According to DFT-r2SCAN, Sr3BiBr3 (space group Pm-3m) has a volume of 38.8 Å³/atom. According to rev-vdW-DF2, BSe (boron monoselenide) (space group P-3m1) has a lowest optical phonon at the zone centre (negative if imaginary) of 125.9 cm⁻¹, a mean lattice thermal conductivity at 300 K of 68.68 W/(m K), a lattice thermal conductivity across the c axis at 300 K of 101.1 W/(m K) and a mean lattice thermal conductivity at 300 K with a single isotope of each element of 133.0 W/(m K). At the DFT-r2SCAN level, YSnSb2 (space group P4/mmm) (remark: doubtful: the cell and its end members may not have kept one structure) shows an energy of mixing from SnSb and YSb in the Fm-3m structure of 112.3 meV/atom. At the PET-OMat-S (machine-learned potential) level, ZnYPd2 (space group P4/mmm) (remark: without LO-TO splitting) shows a highest zone-center phonon frequency of 204 cm-1. According to DFT-PBEsol, RhSn2 (space group Fm-3m) (+2% equibiaxial strain in (001)) (remark: without LO-TO splitting) has a highest zone-center phonon frequency of 156 cm-1. According to SevenNet-l3i5 (machine-learned potential), GdSnAl3 (space group I4mm) (remark: without LO-TO splitting) has a highest zone-center phonon frequency of 326 cm-1. At the DFT-HSE06 level, Rb2Sc2F4BrCl3 (space group I4mm) shows a transverse speed of sound in a polycrystal of 2.713 km/s and an elastic Debye temperature of 311.8 K. At the DFT-PBEsol level, ZrTiZnGa (space group I-4m2) shows a resistivity times mean free path, ρλ (mean over directions) of 12.81 10⁻¹⁶ Ω m², a resistivity times mean free path, ρλ (in the basal plane) of 10.14 10⁻¹⁶ Ω m², a resistivity times mean free path, ρλ (along c) of 27.04 10⁻¹⁶ Ω m², a Poisson's ratio (Hill average) of 0.315, a longitudinal speed of sound in a polycrystal of 5.220 km/s and a transverse speed of sound in a polycrystal of 2.712 km/s. At the DFT-r2SCAN level, ScPdSn (space group F-43m) shows a density of 6.909 g/cm³, a mean distance to the nearest neighbour of 2.762 Å, a lattice constant a of 6.380 Å and a mean distance from the Pd site to its 8 nearest neighbours of 2.762 Å. According to PBEsol+DMFT, Y3Ru2In (space group P4/mmm) has a largest lasting moment of a d shell in the paramagnet of 0.057 μB, a largest instantaneous moment of a d shell of 1.457 μB and a mass enhancement of the quasiparticles of 1.084. According to DFT-r2SCAN, SrCo2Al3 (space group P6/mmm) has a formation energy of -0.17 eV/atom. According to MS0, rock-salt zirconium monophosphide has a volume of 18.5 Å³/atom. In experiments on it, the volume is 18.30 Å³/atom (diffraction). According to DFT-r2SCAN, Nb3N5 (space group Cmcm) has a formation energy of -1.08 eV/atom. At the DFT-r2SCAN level, InAlS3 (space group R3c) shows a lowest optical phonon at the zone centre (negative if imaginary) of 88.58 cm⁻¹, a mean lattice thermal conductivity at 300 K of 3.654 W/(m K), a lattice thermal conductivity across the c axis at 300 K of 3.340 W/(m K), a lattice thermal conductivity along the c axis at 300 K of 4.282 W/(m K) and a mean lattice thermal conductivity at 300 K with a single isotope of each element of 3.660 W/(m K). According to DFT-PBEsol, RhPdZnAl (space group P4mm) (remark: doubtful) has a Drude plasma energy (along c) of 4.529 eV. At the HISS+SOC level, Cs3AuI2 (space group I4/mmm) (on the lattice of Rb3AuI2) shows a computed smallest direct gap of 3.208 eV. According to BEEF-vdW, Ca2AlSi3 (space group Imm2) has a formation energy of -0.34 eV/atom. According to SevenNet-l3i5 (machine-learned potential), AgSbF4 (space group P4/mmm) has a shear modulus (Hill average) of 18.06 GPa, a Young's modulus (Hill average) of 49.68 GPa, an elastic constant C11 of 115.4 GPa, an elastic constant C12 of 60.62 GPa, an elastic constant C13 of 40.90 GPa and an elastic constant C33 of 92.38 GPa. According to DFT-HSE06, BeCu2BrCl3 (space group Cm) (under biaxial strain of -2.4% in the (010) plane, other dimensions fixed) has a lowest optical phonon at the zone centre (negative if imaginary) of 51.10 cm⁻¹. According to DFT-PBEsol, SiC (carborundum) (space group I212121) has a lowest optical phonon at the zone centre (negative if imaginary) of 223.5 cm⁻¹. At the DFT-r2SCAN level, chalcopyrite zinc silicon nitride (under 1.5 GPa) shows a change in volume of -0.659 %. At the DFT-PBEsol level, Ba2Mg3Ag (space group R-3m) shows a bulk modulus of 26 GPa. According to RPA@r²SCAN, La2TeH4 (space group R-3m) (remark: doubtful: it includes the strain energy of another functional's geometry) has a formation energy of -0.96 eV/atom. At the DFT-r2SCAN level, Mg2Zn5O7 (space group R3m) shows a computed band gap of 1.54 eV.